Computed values

When Sr₃AlO [Pm3̄m] is calculated with r2SCAN+rVV10, the formation energy per atom is -1.3 eV atom⁻¹.
We ran PET-OMAD-S+D3(BJ) (machine-learned potential) on Cs₂TlVSe₄ [I4̄2m] and found that its formation energy per atom is -0.8 eV atom⁻¹.
We ran DFT-r2SCAN on Ca2TiSiSe2O12 [C2] and found that its formation energy per atom is -2.2 eV atom⁻¹.
We ran r2SCAN+D3(BJ) on ZrPdSn [P6₃/mmc] and found that its formation energy per atom is -0.7 eV atom⁻¹.
We ran DFT-r2SCAN on BaAg2SiSe4 [I-42m] and found that its formation energy per atom is -0.9 eV atom⁻¹.
We ran MACE-MPA-0 (machine-learned potential) on Co₁₀MoWSi₈ [I4/mmm] and found that its formation energy per atom is -0.4 eV atom⁻¹.
When Zr₂Mo₃Ge₄ [P2₁/c] is calculated with DFT-r2SCAN, the formation energy per atom is -0.5 eV atom⁻¹.
When orthorhombic perovskite bismuth indate [Pna2₁] is calculated with rSCAN (remark: doubtful: it includes the strain energy of another functional's geometry), the formation energy per atom is -1.6 eV atom⁻¹.
We ran SevenNet-0 (machine-learned potential) on HfMn2 [P63/mmc] and found that its formation energy per atom is -0.3 eV atom⁻¹. Experiment gives it a formation enthalpy of -61 kJ/mol (give or take 0.021, by direct synthesis calorimetry).
We ran AM05 on BaGa₂B₂O₇ [R32] (remark: doubtful: it includes the strain energy of another functional's geometry) and found that its formation energy per atom is -2.4 eV atom⁻¹.
We ran BEEF-vdW on BeAg₂SnTe₂S₂ [C2] and found that its formation energy per atom is -0.3 eV atom⁻¹.
When Nb₄B₂SnGe [P6̄m2] is calculated with DFT-HSE06 (remark: doubtful: it includes the strain energy of another functional's geometry), the formation energy per atom is -0.6 eV atom⁻¹.
We ran DFT-PBEsol on Fe₅IrCo₈ [Amm2] and found that its formation energy per atom is 0.0 eV atom⁻¹.
We ran DFT (LDA) on Rb4I7Cl [Amm2] and found that its formation energy per atom is -1.4 eV atom⁻¹.
When MgCd₆SeTe₆ [R3m] is calculated with PET-OMat-S (machine-learned potential), the formation energy per atom is -0.6 eV atom⁻¹.
We ran DFT-r2SCAN on CoPtNi₂Si₅ [P3m1] and found that its formation energy per atom is -0.4 eV atom⁻¹.
When La₂Cu₂AsP [C2/m] is calculated with vdW-DF-cx (remark: doubtful: it includes the strain energy of another functional's geometry), the formation energy per atom is -1.0 eV atom⁻¹.
We ran r2SCAN+D3(BJ)+SOC on Ca4YIn5 [P4/mmm] (remark: doubtful: it includes the strain energy of another functional's geometry) and found that its formation energy per atom is -0.6 eV atom⁻¹.
We ran SevenNet-l3i5 (machine-learned potential) on Mg₂Cd₃AgCu₂ [C222] and found that its formation energy per atom is -0.1 eV atom⁻¹.
When Ba3SrN2FBr [Pm] is calculated with DFT-HSE06, the formation energy per atom is -1.6 eV atom⁻¹.
We ran DFT-PBEsol on SnSi₄ [Imm2] and found that its formation energy per atom is 0.1 eV atom⁻¹.
We ran DFT (LDA) on SnGeS3 [P21/c] (remark: doubtful: it includes the strain energy of another functional's geometry) and found that its formation energy per atom is -0.6 eV atom⁻¹.
When Ta₂Mo₅ [I4/mmm] is calculated with SOGGA (remark: doubtful: it includes the strain energy of another functional's geometry), the formation energy per atom is -0.1 eV atom⁻¹.
When LaN2 [I4/mmm] is calculated with PET-MAD-S 1.6 (machine-learned potential), the formation energy per atom is -1.0 eV atom⁻¹.